DFT results

Formula & Symmetry & Case & Functional & Remark & Calculated electronic band gap [eV] & experimental value \\
\hline
ordered AlP0.5As0.5 & P-4m2, no. 115 & +1.2% equibiaxial strain in (001) & GLLB-SC & - & 2.3 & - \\
W4Ag3 & Fmm2, no. 42 & -4.5% axial strain in the [001] direction & r2SCAN meta-GGA & - & 0.0 & - \\
α-quartz BeF2 & P3121 & - & WC & - & 8.5 & - \\
HfPtSe10 & - & sheet, on the lattice of HfZrSe10 & HSE06 hybrid DFT & - & 0.0 & - \\
ordered Hf0.75Zr0.25Se2 & C2/m, no. 12 & +2% biaxial strain parallel to (100), zero out-of-plane strain & HSE06 hybrid DFT & - & 1.2 & - \\
Cs2Tl2BrCl5 & I4mm & -2.4% uniaxial strain along [100] & DFT (PBEsol) & - & 0.6 & - \\
rock-salt SrTe & Fm-3m & - & PW91 & - & 1.7 & smallest direct gap = 3.6 eV (optical spectroscopy) \\
In3PAs2 & Imm2, no. 44 & - & TPSS & - & 0.0 & In3PAs2 (alloy, F-43m): band gap = 0.7 eV (0 K, transmission edge and photoluminescence) \\
ordered Mg0.25Zn0.75S & P3m1, no. 156 & -2.4% axial strain in the [0001] direction & HSE06@PBE & - & 3.6 & Mg0.25Zn0.75S (alloy, P63mc): band gap = 3.95 eV (film, 300 K, optical transmission) \\
Ge2SbBiTe5 & P3m1, no. 156 & - & HSEsol & doubtful: the gap is so narrow that the bands may be crossed or inverted & 0.1 & - \\
Na2NiO2 & Immm & +2% uniaxial strain along [100] & B3LYP & - & 3.6 & - \\
Y2Al5BN8 & P3m1, no. 156 & at a pressure of 9 GPa & DFT (PBEsol) & - & 1.7 & - \\
calcite LuBO3 & R-3c & - & RPBE+U & - & 5.3 & - \\
InGaAlN3 & Cc, no. 9 & uniaxial [010] strain of +1.6%, laterally clamped & DFT (PBE) & - & 1.5 & - \\
HfZrGe2O8 & Cm, no. 8 & - & r2SCAN meta-GGA & - & 4.0 & - \\
ordered Mo0.5W0.5O3 & P4mm, no. 99 & -1.5% axial strain in the [100] direction & revPBE & - & 0.3 & - \\
In2GaP3 & I-4m2, no. 119 & -3% biaxial strain parallel to (110), zero out-of-plane strain & WC & - & 1.0 & - \\
ordered Rb0.5Na1.5O & P-3m1, no. 164 & lattice parameters set to RbAg3O2 values & DFT-LDA & - & 0.3 & - \\
4H-germanium & P63/mmc, no. 194 & -1.2% equibiaxial strain in (0001) & HSE06 hybrid DFT & - & 0.4 & - \\
Os4GeSi3 & R3 & -1.5% biaxial strain in the (11-20) plane & HSE06@PBE & - & 0.8 & - \\
Cs2GeI6 & Fm-3m, no. 225 & lattice parameters set to Cs2SnI6 values & TASK & - & 0.2 & - \\
ordered In0.75Ga0.25Se & Cmmm, no. 65 & lattice parameters set to In3GaTe4 values & r2SCAN meta-GGA & - & 0.0 & - \\
colquiriite lithium calcium aluminium fluoride & - & - & HSE06 hybrid DFT & - & 9.9 & optical gap = 10.7 eV (optical absorption edge) \\
CdHgSSe & R3m, no. 160 & at a pressure of 4 GPa & HSE06 hybrid DFT & - & 0.8 & - \\